Calculated properties

formula; symmetry; system; expt.; functional; remark; volume [Å³ per atom]
KLuS₂; R3̄m; biaxially strained by +3% in the (101̄0) plane; unstrained KLuS2 (R-3m): volume = 24.61 Å³/atom (301 K, diffraction); r2SCAN; -; 25.8
Pb4S3Se; C2/m; -; -; r2SCAN; -; 27.3
HfTiMo₂C₄; C2/m; -2% [010] uniaxial strain; -; PET-MAD-S 1.6 (machine-learned potential); -; 10.7
Cd₂SSe; P3m1; +1% [0001] uniaxial strain; -; PBE; -; 28.0
Ga₃AlO₆; R3; biaxially strained by -1.5% in the (0001) plane; -; GFN1-xTB (tight binding); -; 10.1
Li₆LaYAs₄; P2/m; -; -; PBE; -; 18.4
Ba₂TiSnO₆; P4/mmm; biaxially strained by -1% in the (110) plane; -; MACE-MPA-0 (machine-learned potential); -; 13.7
Cs₂HgF₄; I4/mmm; -; -; PBE+D3(BJ); -; 22.5
Ga₂PAs; Cm; biaxially strained by +4.5% in the (001) plane; -; PBE; -; 23.6
Ta₃VO₁₀; Pm; -; -; MACE-MPA-0+D3(BJ) (machine-learned potential); -; 12.0
NbWCo₆; P6̄m2; biaxially strained by +2.4% in the (0001) plane; -; MACE-MPA-0 (machine-learned potential); -; 12.3
Mo₄SSe₇; Cm; at 3 GPa; -; PET-OMAD-S+D3(BJ) (machine-learned potential); -; 17.7
GeBi2S2Te2; Imm2; -; -; PET-OMat-S (machine-learned potential); -; 31.2
B2 WMo; -; biaxially strained by +0.75% in the (001) plane; -; PBE; -; 16.1
CrAlHfN₃; I4mm; -; -; SCAN; doubtful: the cell isn't fully relaxed; 9.6
t-ZrO₂; -; biaxially strained by -1.6% in the (001) plane; unstrained ZrO2 (P42/nmc): volume = 11.13 Å³/atom (diffraction); LAK; -; 11.4